| Compound | Space group | Case | Method | Atomic volume [A^3/atom] | measured |
|---|---|---|---|---|---|
| Ag3Au3Sb2 | R3m | at 16 GPa | GGA-PBEsol | 17.0 | - |
| AlIn3O6 | R3 | -3.6% biaxial strain in the (0001) plane | r²SCAN | 11.1 | - |
| Si2TaTi | R-3m | - | MACE-MPA-0 (machine-learned potential) | 16.3 | - |
| LiCuI2 | Pmn21 | - | GGA-PBEsol | 28.7 | - |
| AlB7P8 | Pmm2 | at 1 GPa | GFN1-xTB (tight binding) | 16.1 | - |
| AuCl6Cs2In | Pmn2_1 | at 4 GPa | GGA-PBE | 27.1 | - |
| Ga2GeTe4 | I-4m2 | - | PET-OMat-S (machine-learned potential) | 28.5 | - |
| geikielite (MgTiO3) | R-3 | - | rigid-ion Morse (force field) | 10.6 | volume = 10.26 Å³/atom (diffraction) |
| Ga2InP3 | P3m1 | - | GFN1-xTB (tight binding) | 23.5 | - |
| Pb3Zn | I4/mmm | - | r²SCAN | 27.8 | - |
| As4CoCr3 | P2/m | - | GGA-PBEsol | 14.8 | - |
| Al2NbO8Ta | Cm | +1% biaxial strain in the (010) plane | MACE-MPA-0 (machine-learned potential) | 12.4 | - |
| Hf2ZrNbSi4 | Pmm2 | - | r²SCAN | 17.3 | - |
| Cd2MgSe4Zn | Pm | - | GGA-PBEsol | 26.2 | - |
| Ba2Bi2Se5 | P-3m1 | - | rev-vdW-DF2 | 32.0 | - |
| BiGeMg10 | C2 | at 4.5 GPa | GGA-PBE | 20.9 | - |
| F2HfN2Zr | P-4m2 | +2% uniaxial strain along [110] | PET-MAD-S 1.6 (machine-learned potential) | 11.6 | - |
| C15 TiCo2 | Fd-3m | +3% uniaxial strain along [001] | GGA-PBE | 12.3 | unstrained TiCo2 (Fd-3m): volume = 12.55 Å³/atom (diffraction) |
| Fe6MnPt | Cmmm | - | GGA-PBE | 12.2 | - |
| Li2NbO6Ta | R-3 | - | MACE-MPA-0 (machine-learned potential) | 11.0 | - |
| IrNb3 | Pm-3n | -2.4% biaxial strain in the (001) plane | GGA-PBEsol | 16.1 | unstrained IrNb3 (Pm-3n): volume = 16.89 Å³/atom (diffraction) |
| LaCoO2S | Pmm2 | - | rev-vdW-DF2 | 14.8 | - |
| C4HfNbTa2 | Cmmm | - | GGA-PBE | 11.5 | - |
| GeO8Si3 | C2 | - | PET-OMAD-S (machine-learned potential) | 14.7 | - |
| Mo3Te8W | Pmm2 | -1% biaxial strain in the (010) plane | rev-vdW-DF2 | 25.3 | - |
| BiLa2O6Ti | P4/mmm | at 5 GPa | SevenNet-0 (machine-learned potential) | 14.6 | - |
| SbScTe3 | Immm | at 4 GPa | MACE-MPA-0 (machine-learned potential) | 28.1 | - |
| MnNiO6Ti2 | R3 | - | PET-OMat-S (machine-learned potential) | 10.8 | - |
| cubic Br3CsPb | Pm-3m | - | GGA-PBEsol | 40.6 | volume = 40.45 Å³/atom (diffraction) |
| wurtzite AlN | P63mc | - | MS2 | 10.5 | volume = 10.43 Å³/atom (diffraction) |
| Bh-ordered CoPt | - | - | GGA-PBEsol | 13.1 | CoPt (P4/mmm): volume = 13.34 Å³/atom (diffraction) |
| CdNiSeTe | Cm | - | PET-OMat-S (machine-learned potential) | 26.4 | - |